Computed values

compound; symmetry; theory; cell volume per atom [Å³/atom]; expt.
trigonal As2O3 (arsenic trioxide); P321; HSE06+D3; 18; As2O3 (P21/c): volume = 15.41 Å³/atom (diffraction)